Computed values

Crystal  Space group  System  Theory  Remark  Result  experiment
magnesium lead fluoride (MgPbF6)  R-3, #148  -  SevenNet-0 (machine-learned potential)  -  min. optical phonon freq. at Γ (imag. as negative) 79.47 cm⁻¹  -
lithium thallium oxide (LiTlO2)  P3m1, #156  -  B1WC  -  calculated smallest valence-to-conduction band gap at the same k-point 2.191 eV  -
TiWP  Pmmn  -  MACE-MPA-0 (machine-learned potential)  -  min. optical phonon freq. at Γ (imag. as negative) 74.37 cm⁻¹  -
Sc-Ag-Ga compound Sc3AgGa2  P4/mmm, #123  -  r²SCAN  -  formation energy from the elements -0.54 eV atom⁻¹  -
ordered In0.5Ga0.5N  P-4m2, #115  -  GFN1-xTB (tight binding)  -  volume per atom 14.8 Å³/atom  -
barium titanium niobium oxide (BaTiNb2O8)  P-3m1, #164  under uniaxial strain of +1.5% in the [11-20] direction  DD-r²SCANH  -  calculated E_gap 5.67 eV  -
Sr2Sb2O7  Imma  -  GGA-PBEsol  -  calculated smallest valence-to-conduction band gap at the same k-point 1.915 eV  -
Be6S5O  P31m  +1.6% biaxial strain in the (0001) plane, other dimensions held  r²SCAN  -  energy relative to the unstrained structure 5.621 meV per atom; average in-plane stress (σ_xx + σ_yy)/2 (tensile > 0) 4.193 GPa  -
AlBAs2  P-4m2, #115  -2% biaxial strain parallel to (100)  PET-OMAD-S (machine-learned potential)  -  energy relative to the unstrained structure 9.076 meV per atom; average in-plane stress (σ_xx + σ_yy)/2 (tensile > 0) -4.120 GPa  -
hexagonal tungsten carbide  P-6m2, #187  shear strain of +6.75% between the [0001] and [11-20] directions  GGA-PBEsol  -  mean density of states in a window of roughly ±0.2 eV centred on E_F 0.160 states/eV per atom; mean magnitude of the group velocity on the Fermi surface 5.281 10⁵ m/s; energy relative to the unstrained structure 46.70 meV per atom; shearing stress (τ) 21.26 GPa  -
MgCd2S2Se  I-4m2, #119  -  PET-OMAD-S (machine-learned potential)  -  formation energy from the elements -0.87 eV atom⁻¹  -
beta-silicon nitride  -  -  r²SCAN  -  calculated E_gap 4.99 eV  Si3N4 (c (cubic), Fd-3m): band gap = 4.8 eV
titanium bismuth sulfide (TiBiS2)  P-6m2, #187  -  PET-OMat-S (machine-learned potential)  -  formation energy from the elements -0.94 eV atom⁻¹  -
aluminum bismuth oxide (AlBiO4)  Cmmm, #65  -  PBEsol+D3  -  volume per atom 11.2 Å³/atom  -
Ti-Ta-W compound TiTaW2  F-43m, #216  -  PET-OMat-S (machine-learned potential)  -  volume per atom 16.6 Å³/atom  -
titanium arsenide (Ti3As4)  I-43d, #220  -  LDA  doubtful: it includes the strain energy of another functional's geometry  formation energy from the elements -0.69 eV atom⁻¹  -
ZnCdTe2  P-4m2  1 + 1 superlattice  r²SCAN  -  isotropic average of the lattice thermal conductivity tensor at room temperature 6.551 W/m·K; phonon thermal conductivity κ_ph in the plane normal to c at room temperature 6.877 W/m·K; lattice thermal conductivity in the c direction at room temperature 5.901 W/m·K; average κ_L at room temperature (isotopically pure) 6.720 W/m·K  Cd0.5Zn0.5Te (alloy, F-43m): thermal conductivity = 2.473 W/(m K) (295 K, photopyroelectric diffusivity and effusivity)
half-Heusler TiIrAs  F-43m  -  GGA-PBEsol  -  elastic constant C44 81.65 GPa; VRH Poisson's ratio 0.341; aggregate compressional wave velocity V_P 5.163 km/s; isotropic aggregate V_S 2.536 km/s; Debye temperature from elastic wave velocities 330.4 K  -
Nb-Ni-Cu-Al compound NbNiCuAl  P-6m2, #187  -  SevenNet-l3i5 (machine-learned potential)  -  bulk modulus K 172 GPa  -
Mn-Pd compound Mn3Pd2  P4/mmm, #123  -  PET-OMat-S (machine-learned potential)  not the ground state  formation energy from the elements -0.13 eV atom⁻¹  -
Pd-Ag compound PdAg  Pm-3m, #221  -  OFR2  doubtful: the average over energy may be far from the value at the Fermi level itself, and can even change the other way  mean density of states in a window of roughly ±0.2 eV centred on E_F 0.688 states/eV per atom  -
Ba2Fe2Rh2BiAs3  C2, #5  -  r²SCAN+rVV10  -  volume per atom 21.6 Å³/atom  -
magnesium lithium indium selenide (Mg2LiInSe4)  Cm, #8  -  WC  -  formation energy from the elements -1.05 eV atom⁻¹  -
Li2MgGeSe2S2  C2, #5  -  r²SCAN  -  calculated density 3.058 g/cc; average nearest-neighbor distance 2.352 Å; unit-cell parameter a 8.170 Å; b-axis lattice constant 10.80 Å; lattice parameter c 5.744 Å; angle β between the conventional lattice vectors a and c 134.5 deg  -
RbScTe2  P63/mmc  -  BEEF-vdW  -  formation energy from the elements -1.25 eV atom⁻¹  -
W-Cu-In compound WCu2In  P4/mmm, #123  -  GGA-PBEsol  -  bulk modulus K 161 GPa  -
BaHSI  P63mc  -  PET-OMAD-S (machine-learned potential)  without LO-TO splitting  highest Γ-point phonon frequency 2590 cm⁻¹  -
Ga4B3Sb7  R3m, #160  -  PET-OMAD-S (machine-learned potential)  -  bulk modulus K 64 GPa  -
barium lead selenide (BaPbSe2)  R-3m, #166  -  LDA  -  hole effective mass (harmonic mean over directions) 0.370 m_e  -
ScInAl2N4  C2/m  -  B3PW91  -  calculated smallest valence-to-conduction band gap at the same k-point 3.644 eV  -
FeZnSn2O6  R3  -  r²SCAN  doubtful: the cell's symmetry or starting geometry may have kept it from a lower structure  calculated E_gap 0.00 eV  -
Cs2PbBr4  C2/m  +2% biaxial strain in the (010) plane  GGA-PBEsol  -  energy relative to the unstrained structure 2.525 meV per atom; average in-plane stress (σ_xx + σ_yy)/2 (tensile > 0) 0.513 GPa  -